At the rigid-ion Morse (force field) level, orthorhombic MgZr2O5 (space group Cmcm) shows a mean atomic volume of 14 Å³ per atom.

According to r²SCAN, tetragonal GaAlP2 (space group P-4m2) (at 4.5 GPa) has a mean atomic volume of 20 Å³ per atom.

According to r²SCAN, half-Heusler HfPdSn has a mean atomic volume of 21 Å³ per atom. As measured, HfPdSn (F-43m) has a volume of 20.83 Å³/atom (diffraction).

At the PET-OMat-S (machine-learned potential) level, orthorhombic ScPb2TaO6 (space group Amm2) (-1% biaxial strain in the (001) plane) shows a mean atomic volume of 14 Å³ per atom.

At the PET-MAD-S 1.6 (machine-learned potential) level, tetragonal Pb2GaVO6 (space group P4/mmm) (at 8 GPa) shows a mean atomic volume of 11 Å³ per atom.

At the LDA level, monoclinic Zr5TiN6 (space group C2/m) shows a mean atomic volume of 11 Å³ per atom.

At the MACE-MPA-0 (machine-learned potential) level, monoclinic Li2TaNbO6 (space group C2) (-0.75% biaxial strain in the (001) plane) shows a mean atomic volume of 12 Å³ per atom.

At the rev-vdW-DF2 level, 2H-tungsten(IV) selenide (at 4 GPa) shows a mean atomic volume of 19 Å³ per atom. In experiments on WSe2 (P63/mmc) at ambient pressure, the volume is 20.26 Å³/atom (diffraction).

According to PBEsol, InAlPSb (space group Pmm2) (-1% uniaxial strain along [001]) has a mean atomic volume of 27 Å³ per atom.

At the PBE+D3(BJ) level, tetragonal CuSnO2 (space group P4/nmm) shows a mean atomic volume of 14 Å³ per atom.

At the PET-MAD-S 1.6 (machine-learned potential) level, Pb4Se3Te (space group C2/m) (+0.75% biaxial strain in the (100) plane) shows a mean atomic volume of 31 Å³ per atom.

At the r2SCAN+rVV10 level, AlBNP (space group P-6m2) shows a mean atomic volume of 15 Å³ per atom.